Formula; Symmetry; System; Method; Remark; Result; lab value
rutile tin dioxide; P4₂/mnm, no. 136; (001) biaxial strain, ε = +1%; HSE06@PBE; -; calculated energy gap 2.3 eV; unstrained SnO2 (P42/mnm): band gap 3.6 eV (300 K, optical)
Al2 As1 Sb1; P4̄m2, no. 115; same cell size and shape as Al₂PSb; PBE; without LO-TO splitting; maximum zone-center phonon frequency (no LO-TO splitting) 375 cm-1; -
Ag1 Li1; Pm3̄m, no. 221; same cell size and shape as AgMg; PET-OMat-S (machine-learned potential); -; "GH 7.22 GPa; Hill-averaged Young's modulus 19.40 GPa; elastic tensor component C11 22.00 GPa; elastic tensor component C12 19.86 GPa; elastic tensor component C44 19.26 GPa; polycrystalline Poisson's ratio ν (Hill average) 0.343"; -
B2 PtAl; -; -; PBEsol; -; "density ρ 12.86 g/cm3; mean NN distance 2.651 angstrom; a 3.061 angstrom; mean distance d_avg of the 8 nearest atoms from the Pt site 2.651 angstrom"; PtAl (P213): density 12.8 g/cm³ (X-ray)
ferric arsenate; Cmcm, no. 63; -; MACE-MPA-0 (machine-learned potential); -; "GH 48.74 GPa; Hill-averaged Young's modulus 122.5 GPa"; -
ruthenium diselenide; Pnnm, no. 58; -; PBEsol; -; volume per atom 18 A^3/atom; RuSe2 (Pa-3): volume 17.41 Å³/atom (diffraction)
γ-HMnO₂; P2₁/c, no. 14; at a pressure of 8 GPa; PBE+U; -; "harmonic mean of the directional hole effective masses 2.661 m₀; maximum site-projected spin moment 3.813 Bohr magnetons"; -
CuPt-ordered Ga2PAs; R3m; -; PBE; -; volume per atom 22 A^3/atom; -